Formula	Space group	System	Method	E_f [eV atom⁻¹]	observed
Nb3GaGe	Pmc21	-	r²SCAN	-0.51	-
monoclinic BaCuO3Y	P2_1/m, monoclinic	-	r²SCAN	-2.61	-
NbNi	Pnma	no spin	r²SCAN	-0.12	Nb6.5Ni6.5 (alloy, R-3m): formation enthalpy = -293.8 kJ/mol (calorimetry)
monoclinic Te3ZnZr	C2/m, monoclinic	-	r2SCAN+rVV10	-0.76	-
hexagonal LiRhSn	P6_3/mmc, hexagonal	-	r²SCAN	-0.50	-
monoclinic NbO5Sc2	P2_1/c, monoclinic	-	r²SCAN	-3.41	-
rhombohedral Ba6Br14Sr	R-3, rhombohedral	-	r²SCAN	-2.52	-
BaSrCa2Si2	Pmc21	-	r²SCAN	-0.54	-